We ran r2SCAN+rVV10 on the (100) surface of SiO2 (C2/m) and found that its VBM depth below vacuum is 6.77 eV. In experiments on SiO2 (amorphous), the ionisation energy is 9.4 eV. When the H3C-Si-Si-CH3 dimer structure (ε = +2%) is calculated with GGA-PBE, the sum of the strain and steric energies is 0.23 eV per dimer and the IP is 3.67 eV. We ran GGA-PBE on Pa3As (Pm-3m) and found that its formation energy from the elements is -0.47 eV/atom. We ran HSE06, with the vacuum from r2SCAN+rVV10 on the (100) surface of KAsO2 (Pbcm) and found that its ionisation energy (IE) of the most stable crystal face calculated with HSE06 is 6.38 eV and its electron affinity (EA) from the HSE06 hybrid functional is 1.36 eV. We ran r²SCAN on GdOSe (I4/mmm) and found that its volume per atom is 19.9 A^3/atom. When MgAl2O4 spinel (Fd-3m) is calculated with GGA-PBEsol, the volume per atom is 9.5 A^3/atom. Measurements on it find a volume of 9.87 Å³/atom (diffraction). When LiMg3 (Fm-3m) is calculated with r²SCAN, the magnetic moment is 0.00 μB per atom. When Si: the Si(001) surface with 1 B, 2 Cl and 1 H added, structure 1e59b9 is calculated with our DFT code (PBEsol), the E − E_start is 0.31 eV. When Pd5Ga7 (R-3m) is calculated with r²SCAN, the formation energy from the elements is -0.53 eV/atom. When MgCN2 (P63/mmc) is calculated with r²SCAN, the magnetic moment is 0.00 μB per atom. We ran r²SCAN on the (112) CaAu2Si2 surface (I4/mmm) and found that its specific surface energy is 0.92 J/m². When hexagonal NdPO4 is calculated with r²SCAN, the volume per atom is 15.6 A^3/atom. Experiment gives NdPO4 (P21/c) a volume of 12.14 Å³/atom (diffraction). When the (10-14) KCoS2 surface (R-3m) (without spin polarization) is calculated with r2SCAN+rVV10, the VBM depth below vacuum is 3.81 eV. We ran an optimally tuned hybrid on zircon-type ScPO4 (I41/amd) and found that its theoretical VBM–CBM gap is 8.17 eV. As measured, it has a band gap of 7.2 eV. When SnSe:N ([N] = 10^16 cm⁻³, growth temperature 500 °C, anion share 0) is calculated with VASP (PBEsol), the common logarithm of the number of holes per cubic centimeter is 17.41. We ran HSE on NbS2Br2 (P-1) and found that its theoretical direct band gap is 2.47 eV. We ran VASP (PBEsol) on a crystal of WSe2 with niobium doping of 10^20.7 per cm³, thermally annealed at 675 °C following 1100 °C growth at anion share 0.75 under hydrogen at 10^−4 bar and found that its common logarithm of the number of holes per cubic centimeter is 20.70, its acceptor ionization energy is 0.0789 eV, its base-10 logarithm of the equilibrium solubility in cm⁻³ is 21.22 and its supersaturation Δμ is -0.374 eV. We ran DD-r2SCANH with spin-orbit coupling on HfOS (P213) and found that its theoretical VBM–CBM gap is 4.19 eV. When LiIr (P-6m2) is calculated with GGA-PBE, the volume per atom is 13.5 A^3/atom. In experiments on it, the volume is 13.36 Å³/atom (diffraction). We ran r2SCAN+rVV10 on SrAuSb (P63/mmc) and found that its theoretical VBM–CBM gap is 0.00 eV. When TlOCl (C2/m) is calculated with r2SCAN+rVV10, the mass density is 7.31 g cm⁻³, the E_hull (compound itself excluded from the hull) is 8 meV/atom and the cohesive energy is 3.05 eV/atom. We ran r²SCAN on GdMg2 (P63/mmc) and found that its magnetic moment is 2.89 μB per atom. When tetragonal YOCl (P4/nmm) is calculated with HSE, the theoretical direct band gap is 6.42 eV. We ran HSE on double perovskite Ba2AgIO6 and found that its theoretical direct band gap is 1.60 eV. We ran GGA-PBE on the (001) surface of Y2Hf2HO (P-4m2) and found that its specific surface energy is 1.11 J/m². We ran VASP (PBE) on Ge impurity in strained Si(001) under Sb (ε = −3%, Δμ_Sb = −0.3 eV) and found that its γ_surf is 0.670 J/m², its chemical potential Δμ at clearing is -0.811 eV and its distance in Δμ to the closest phase boundary is 0.51 eV. We ran our DFT code (PBEsol) on MoTe2: monolayer MoTe2 with 1 N, 1 O and 1 H added, and 1 Mo removed, structure 5fe65c and found that its E − E_start is -2.65 eV. We ran an optimally tuned hybrid (PBE-based, with a spin-orbit correction) on laurionite-type Ba(OH)I and found that its theoretical energy difference ΔEg between the smallest direct and fundamental band gaps using the optimally tuned (OT) hybrid is 0.00 eV. We ran r²SCAN on the (010) K7NaSc8Cl16F16 surface (Fmm2) and found that its specific surface energy is 0.42 J/m². We ran r²SCAN on a H_i center in LaErAl4 (P-3m1) (remark: 4f moments left out) and found that its Eb of one added H atom is -0.05 eV, its volume change on inserting one H atom is 4.1 Å³ and its change in total magnetic moment of the cell on adding one H atom is 0.00 μB. When In(HCO2)2(OH) (I-42d) is calculated with r²SCAN, the electronic contribution to the dielectric constant from r2SCAN is 2.61. When AlSb, doped with 10^19 cm⁻³ Zn, grown at 700 °C with anion share 0.6 is calculated with HSE (33% exact exchange) with Kumagai-Oba correction, the acceptor ionization energy is 0.0337 eV.